Simulation summary

formula	symmetry	theory	MLIP-relaxed volume (no DFT relaxation) [Å³/atom]	ΔE$_f$ with both energy and relaxation from an ML potential instead of DFT [eV per atom]	ML-potential decomposition energy (negative if stable, structure relaxed by the potential and not by DFT) [meV atom⁻¹]	experiment
CsKMoO$_4$	Cc	a learned potential, on a structure that the potential relaxed and DFT didn't	24.64	-2.150	95	-
NaMgN	P4/nmm	a learned potential, on a structure that the potential relaxed and DFT didn't	13.45	-0.420	86	-
Cu4SiSbP7	P-1	a learned potential, on a structure that the potential relaxed and DFT didn't	17.23	-0.094	66	-
CoBeB	P4/nmm	a learned potential, on a structure that the potential relaxed and DFT didn't	7.55	-0.224	60	-
Er$_2$PdB$_6$	P4/mbm	a learned potential, on a structure that the potential relaxed and DFT didn't	11.09	-0.500	160	-
LaMnCoSiC	C2/m	a learned potential, on a structure that the potential relaxed and DFT didn't	14.76	-0.407	55	-
Li$_2$NiSi$_2$	R$\bar{3}$m	a learned potential, on a structure that the potential relaxed and DFT didn't	11.70	-0.284	73	-
Cs$_2$TeO$_3$ (caesium tellurite)	P31m	a learned potential, on a structure that the potential relaxed and DFT didn't	23.83	-1.626	60	-
Gd$_2$OsO$_7$	P$\bar{1}$	a learned potential, on a structure that the potential relaxed and DFT didn't	14.03	-2.285	89	-
Ba$_3$Cu$_2$Ge$_7$S$_{18}$	P1	a learned potential, on a structure that the potential relaxed and DFT didn't	22.46	-0.887	27	-
KWOF5	I4mm	a learned potential, on a structure that the potential relaxed and DFT didn't	22.53	-2.787	12	-
K$_5$Ru$_8$P$_9$	C2/m	a learned potential, on a structure that the potential relaxed and DFT didn't	20.42	-0.552	29	-
Na2Sn2TeO8	C2/m	a learned potential, on a structure that the potential relaxed and DFT didn't	13.54	-1.729	93	-
Sr$_2$FeSbO$_6$	P2$_1$/c	a learned potential, on a structure that the potential relaxed and DFT didn't	12.23	-2.473	26	-
TlAgF6	P-1	a learned potential, on a structure that the potential relaxed and DFT didn't	14.69	-1.349	36	-
Ni$_4$Be$_2$PbBi	P4mm	a learned potential, on a structure that the potential relaxed and DFT didn't	14.70	-0.139	99	-
La2IrO6	P21/c	a learned potential, on a structure that the potential relaxed and DFT didn't	14.31	-2.446	19	-
Be$_2$B$_2$O$_5$	Fmm2	a learned potential, on a structure that the potential relaxed and DFT didn't	11.09	-2.780	122	-
Pb$_4$BiFeS$_7$	C2	a learned potential, on a structure that the potential relaxed and DFT didn't	25.05	-0.394	97	-
Li$_2$VPO$_4$F$_2$	C2	a learned potential, on a structure that the potential relaxed and DFT didn't	9.67	-2.851	11	-
SrFe$_2$SbO$_6$	P6$_3$22	a learned potential, on a structure that the potential relaxed and DFT didn't	13.86	-2.001	95	-
Li$_3$P$_7$ (trilithium heptaphosphide)	P2$_1$2$_1$2$_1$	a learned potential, on a structure that the potential relaxed and DFT didn't	19.56	-0.377	43	-
LiAg2NiSbO5	C2/m	a learned potential, on a structure that the potential relaxed and DFT didn't	12.45	-1.263	15	-
Na$_4$SiO$_4$ (tetrasodium orthosilicate)	P1	a learned potential, on a structure that the potential relaxed and DFT didn't	14.07	-2.289	90	Na4SiO4 (P-1): volume 12.71 Å³/atom (diffraction); Na4SiO4 (monoclinic): formation enthalpy -2101.2 kJ/mol (298 K)